Computed values

CaLuPd2 (space group Fm-3m); DFT (r2SCAN); formation energy per atom: -0.78 eV per atom
WVNaO₆ (space group R3, rhombohedral); DFT (PBE); formation energy per atom: -2.17 eV per atom
TiOs₂Si (space group Fm3̄m, cubic); DFT (r2SCAN); formation energy per atom: -0.70 eV per atom
PtLaSi (space group I4₁md, tetragonal); r2SCAN+rVV10; formation energy per atom: -1.23 eV per atom
HgGa₂Te₄ (mercury gallium telluride) (space group P4̄2c, tetragonal); DFT (r2SCAN); formation energy per atom: -0.36 eV per atom
CaLa₂S₄ (calcium lanthanum sulphide) (space group Cc, monoclinic); r2SCAN+rVV10; formation energy per atom: -2.51 eV per atom
Hg₂Na (space group P6/mmm, hexagonal); DFT (r2SCAN); formation energy per atom: -0.27 eV per atom; vs measured: formation enthalpy -18.7 kcal/mol (298 K)
InNaS₂ (space group Pna2₁, orthorhombic); DFT (r2SCAN); formation energy per atom: -1.07 eV per atom
PbTe (lead monotelluride) (space group R3̄m, rhombohedral); DFT (r2SCAN); formation energy per atom: -0.34 eV per atom; vs measured: PbTe (Fm-3m): formation enthalpy -70.7 kJ/mol (298 K)
Ga₈Co₃Y₃ (space group Immm, orthorhombic); DFT (r2SCAN); formation energy per atom: -0.51 eV per atom
WTaB₂ (space group Amm2, orthorhombic); DFT (r2SCAN); formation energy per atom: -0.64 eV per atom
chalcostibite copper antimony disulphide (space group Pnma, orthorhombic); r2SCAN+D4; formation energy per atom: -0.33 eV per atom; vs measured: formation enthalpy -126.9 kJ/mol (powder, 298 K, EMF with a Cu+ solid electrolyte)